Calculations on cubic Mo3 Pt1 (Pm-3m) with r²SCAN yield a N(E) within ~0.2 eV of E$_{F}$ of 0.758 states/eV per atom.
With MACE-MPA-0 (machine-learned potential), we obtain for tetragonal Al1 H4 K1 (I-4m2) a volume per atom of 15.7 Å³/atom. Experimentally, Al1 H4 K1 (I41/a) has a volume of 15.62 Å³/atom (diffraction).
With PET-MAD-S 1.6 (machine-learned potential), we obtain for hexagonal Li3 N1 (P6/mmm) (+3% biaxial strain in (10-10), no Poisson relaxation) a strain-induced change in total energy of 8.170 meV per atom and a mean in-plane normal stress in the tension-positive convention of 3.764 GPa.
Calculations on hexagonal Se4 Ta1 W1 (P-6m2) with LAK yield a N(E) within ~0.2 eV of E$_{F}$ of 0.397 states/eV per atom.